The (010) surface plane of LuHf$_{2}$Pt$_{3}$Sn$_{2}$Bi (Imm2) was studied in r²SCAN (remark: may be polar), where its surface formation energy equals 1.46 J/m².
Within r²SCAN, La$_{2}$Ir$_{2}$O$_{7}$ (Cmc2$_{1}$) (remark: the magnetic order is undecided) is found to have a largest atom-resolved magnetic moment of 0.43 μB, a volume magnetization μ$_{0M}$ of 0.12 T, a Fermi-level spin polarization magnitude of 43 % and an energy gain of the FM state over the most stable alternative spin configuration of 1 meV per magnetic atom.
Li$_{4}$Sr$_{3}$Si$_{2}$N$_{6}$ (Cm) was studied in an estimate of Ce³⁺'s light (PBEsol ΔSCF and a learned potential's force constants, scaled to measurement), where its est. Ce(III) 5d-to-4f transition energy in emission equals 1.49 eV.
The (100) surface plane of Zr$_{7}$Ni$_{2}$As$_{8}$ (Pm) (no spin) was studied in r²SCAN, where its surface formation energy equals 1.16 J/m².
Within r2SCAN+rVV10, Ag$_{2}$Pt$_{3}$TiSe$_{6}$ (P$\bar{3}$m1) is found to have a bulk modulus B$_{0}$ of 68 GPa.
NiRu$_{8}$Zn$_{7}$Sb$_{8}$ (Fm$\bar{3}$m) was studied in r2SCAN+rVV10, where its bulk modulus B$_{0}$ equals 136 GPa.
Within r²SCAN, TmPt$_{9}$Bi$_{2}$ (P$\bar{3}$m1) (remark: 4f moments left out) is found to have a net magnetic moment μ of 0.00 Bohr magnetons per atom.
Within r2SCAN+rVV10, NaCa$_{2}$NiCl$_{3}$ (P4/mmm) is found to have a net magnetic moment μ of 0.00 Bohr magnetons per atom.
The (114) surface plane of ScPd$_{7}$ (I4/mmm) was studied in r²SCAN, where its electron work function equals 4.82 eV.
Within r²SCAN, Y$_{6}$Ni$_{16}$Ge$_{7}$ (Fm$\bar{3}$m) is found to have a formation energy per atom of -0.55 eV/atom.
Within r²SCAN, CoNi12Ga3 (Im-3m) is found to have a largest atom-resolved magnetic moment of 2.23 μB, a volume magnetization μ$_{0M}$ of 0.50 T, a Fermi-level spin polarization magnitude of 70 % and an energy gain of the FM state over the most stable alternative spin configuration of 23 meV per magnetic atom.
LaIrSi-type BaPtAs was studied in r²SCAN, where its bulk modulus B$_{0}$ equals 77 GPa.
Na$_{2}$HgSiS$_{4}$ (I$\bar{4}$) was studied in r²SCAN, where its formation energy per atom equals -0.93 eV/atom.
Within r²SCAN, LiMgAlTeO$_{6}$ (R3) is found to have a bulk modulus B$_{0}$ of 135 GPa.
Lu$_{2}$SCl$_{4}$ (P$\bar{1}$) was studied in r²SCAN, where its mean atomic volume equals 28.6 Å³ per atom.
Li$_{2}$Mg$_{2}$Hf$_{3}$N$_{6}$ (R$\bar{3}$m) was studied in r²SCAN, where its shear modulus equals 137 GPa and its modulus of elasticity equals 325 GPa.
MnTaN2 (Cmcm) was studied in r²SCAN, where its largest atom-resolved magnetic moment equals 3.44 μB, its volume magnetization μ$_{0M}$ equals 0.00 T, its Fermi-level spin polarization magnitude equals 0.00 % and its energy gain of the FM state over the most stable alternative spin configuration equals -47 meV per magnetic atom.
Within r²SCAN, NaSrPd$_{6}$Si (F$\bar{4}$3m) is found to have a shear modulus of 21 GPa and a modulus of elasticity of 59 GPa.
Within G0W0 from r2SCAN, Mg$_{3}$Hg$_{2}$Se$_{5}$ (I$\bar{4}$m2) is found to have a quasi-particle gap from single-shot GW of 1.72 eV.
Within r2SCAN+U, Mn35Sb2O40 (P-1) is found to have a formation energy per atom of -1.94 eV/atom.
Yb2Mo3O12 (P-421m) was studied in r²SCAN, where its shear modulus equals 36 GPa and its modulus of elasticity equals 92 GPa.
Within r2SCAN+rVV10, Zn$_{9}$Se$_{8}$Cl$_{2}$ (P$\bar{4}$m2) is found to have a mass density of 4.98 g/cm^3, an E$_{hull}$ (compound itself excluded from the hull) of 9 meV atom⁻¹ and a crystal binding energy relative to isolated atoms of 2.99 eV/atom.
Within r2SCAN+rVV10, Sc$_{2}$Zr$_{3}$ZnSb$_{3}$ (P6$_{3}$/mcm) is found to have a shear modulus of 72 GPa and a modulus of elasticity of 176 GPa.
Hg$_{5}$Cd$_{5}$Te$_{2}$S$_{8}$ (P2$_{1}$) was studied in r2SCAN+rVV10, where its net magnetic moment μ equals 0.00 Bohr magnetons per atom.